First-principles data

Ge3Si3N8 (space group R3), C substituting for N (next to 3 Si), 1 in 16 by HSE06@PBE => theoretical energy gap between occupied and unoccupied states 2.220 eV, net spin magnetisation per cell 1 Bohr magnetons, largest on-site spin moment 0.219 Bohr magnetons
AgZr2 (space group I4/mmm, tetragonal), (001) face, 6.0 Å thick layer by r2SCAN => N(E) within ~0.2 eV of EF 1.649 states/eV per atom
Pb2SeSnTe2 (space group P-3m1, trigonal), (11-20) face, 4.4 Å thick layer by r2SCAN => ionization energy 4.7 eV
tantalum metal (space group Im-3m, cubic) by PBEsol => N(E) within ~0.4 eV of EF 1.254 states/eV per atom
4H-silicon carbide, (10-10) face, slab thickness 5.4 Å, H-passivated by PBE+D3 => theoretical direct band gap 3.160 eV; vs lab value: bulk SiC (cubic, F-43m): smallest direct gap = 6.0 eV (300 K)
AlB2-type TiB2 (space group P6/mmm), (11-20) surface, 9.1 Å film by PBE => N(E) within ~0.2 eV of EF 0.458 states/eV per atom
Ag2AlF5 (space group P4/mmm) by RPBE => average electron effective mass 0.54 m_e
PbCdSeTe (space group R3m), neutral Te vacancy, 28-atom cell, from the pure elements by r2SCAN => defect formation enthalpy ΔHf 1.9 eV
Br2CrI, two-dimensional structure by PBEsol => mean nearest-neighbor separation 2.531 angstrom, thickness t measured between outermost atomic centres 3.228 angstrom, cell length a 6.525 angstrom, b-axis length 11.09 angstrom, mean I–neighbor distance (2 nearest neighbors) 2.671 angstrom, mean Br–neighbor distance (2 nearest neighbors) 2.488 angstrom
ordered Ga0.8Al0.2Sb (space group R3m, rhombohedral), (11-20) face, 6.5 Å thick layer by r2SCAN+D3(BJ)+SOC (remark: doubtful: it includes the strain energy of another functional's geometry) => surface energy per unit area 0.7 J/m2
hafnia (space group P42/nmc, tetragonal), (100) face, 5.4 Å thick layer by revPBE => electron affinity (EA) 2.0 eV; vs lab value: HfO2 (phase not stated): electron affinity = 2.5 eV
Cu2IN (space group C2, monoclinic) by PBEsol => E_f 0.3 eV atom⁻¹
Ba2ZnBiSb (space group Ima2) by PBE => mean Sb–neighbor distance (2 nearest neighbors) 2.817 angstrom
BaH2 (space group Pnma), (100) surface, 16.6 Å film by r2SCAN => ionization energy 5.0 eV
hexagonal diamond silicon, (11-20) face, slab thickness 7.7 Å, H-passivated by PBE => theoretical direct band gap 1.987 eV; vs lab value: bulk Si (Fd-3m): smallest direct gap = 3.4 eV (298 K, at Γ)
ThCu2 (space group P6/mmm), (11-20) surface, 10.8 Å film by PBEsol => work function 3.8 eV
ordered Ta0.5Nb0.5Ru (space group P4/mmm, tetragonal) by r2SCAN => N(E) within ~0.2 eV of EF 0.796 states/eV per atom, mean Fermi speed 4.237 10⁵ m/s, Voigt–Reuss–Hill shear modulus 90.34 GPa, polycrystalline Young's modulus (Hill) 241.7 GPa, c11 437.4 GPa, c12 144.3 GPa
AlGaO3 (space group R32, rhombohedral) by PBEsol => cell length a 4.886 angstrom, lattice constant c 13.21 angstrom, density 5.279 g/cm^3, mean nearest-neighbor separation 1.895 angstrom, mean Al–neighbor distance (6 nearest neighbors) 1.924 angstrom
ordered W0.5Mo0.5Ge0.5Si1.5 (space group P4mm, tetragonal) by PBEsol => V/N 14 A^3/atom
GeN4Si2 (space group P21/m, monoclinic), O_N (site 4 of 4), site fraction 1/16 by r2SCAN (remark: doubtful: it includes the strain energy of another functional's geometry) => energy of substitution -0.5 eV
ordered Mg0.25Hg0.25Zn0.5S (space group P3m1, trigonal), Cl_S (next to 3 Hg and 1 Zn), site fraction 1/16 by PBE => cell length a 3.978 angstrom, lattice constant c 13.35 angstrom, ⟨d⟩ from the doped site to its 4 NNs 2.739 angstrom, lattice volume change on a per-atom basis 1.561 %
molybdenum phosphide (space group P3m1, trigonal), Se_P, site fraction 1/18 by LDA => N(E) within ~0.4 eV of EF 0.407 states/eV per atom
Sc6InAlN8 (space group Pmmm), neutral Sc vacancy (site 3 of 3), 32-atom cell, from the pure elements by PBE => defect formation enthalpy ΔHf 8.6 eV
AuCu3-type In3Y, (111) face, 10.5 Å thick layer by LDA (remark: doubtful) => N(E) within ~0.2 eV of EF 0.547 states/eV per atom
ordered BiBrCl0.5I1.5, two-dimensional structure by LDA (remark: doubtful) => ionization energy 7.0 eV
AuCu (space group P-6m2, hexagonal) by PBE => V/N 15 A^3/atom; vs lab value: AuCu (P4/mmm): volume = 14.39 Å³/atom (diffraction)
gray arsenic (space group R-3m, rhombohedral), (11-20) face, 17.1 Å thick layer by PET-OMAD-S (machine-learned potential) => surface energy per unit area 0.6 J/m2
α-tin(II) sulfide, two-dimensional structure, 2 monolayers by LDA => ionization energy 4.9 eV; vs lab value: SnS (Pnma): ionisation energy = 4.71 eV (single crystal, 300 K, XPS)
GaAlSb2 (space group Cm) by r2SCAN (remark: doubtful: it includes the strain energy of another functional's geometry) => E_f -0.2 eV atom⁻¹
2-manganese tetraphosphide, (010) face, 10.8 Å thick layer by MACE-MPA-0 (machine-learned potential) => surface energy per unit area 0.8 J/m2
Ba2SrTi3O9 (space group P4mm), neutral Li interstitial, 30-atom cell by PBE => theoretical largest gap near EF 1.958 eV, theoretical energy gap between occupied and unoccupied states 0.000 eV
germanium(IV) nitride (space group I-43d, cubic), N_i^{×}, 28-site supercell by PBE => maximum change in position of a host atom 0.958 angstrom